Calculated properties

strontium dicarbide (SrC₂) (P4₂/mnm) / DFT (LDA) / volume: 19.4 Å³ per atom [observed: SrC2 (I4/mmm): volume 19.09 Å³/atom (diffraction)]
Ba2 La1 O6 Ru1 (P1̄) / DFT-PBEsol (remark: not the ground state) / formation energy: -2.46 eV per atom
CdP4 (P21/c) / DFT-PBEsol / shear modulus (Hill average): 29.81 GPa / Young's modulus (Hill average): 77.58 GPa / Poisson's ratio (Hill average): 0.301 / longitudinal speed of sound in a polycrystal: 5.181 km/s / transverse speed of sound in a polycrystal: 2.763 km/s
CsRbPdF4 (Pmmm) / LC-ωPBE / volume: 23.7 Å³ per atom
Mn2Co4Al3In3 (I4/mmm) / r2SCAN+rVV10 / net magnetic moment: 0.80 μB per atom
ScInN2 (P-4m2), -1.5% uniaxial strain along [001] / DFT-r2SCAN / volume: 15.0 Å³ per atom
ordered Ge₀.₇₅Si₀.₂₅ (R3m), (0001) biaxial strain, ε = -1% / AM05 / calculated smallest direct gap: 0.446 eV
zinc germanate (Zn₂GeO₄) (I4̄2m) / PBEsol+D3(BJ) (remark: doubtful: it includes the strain energy of another functional's geometry) / formation energy: -1.58 eV per atom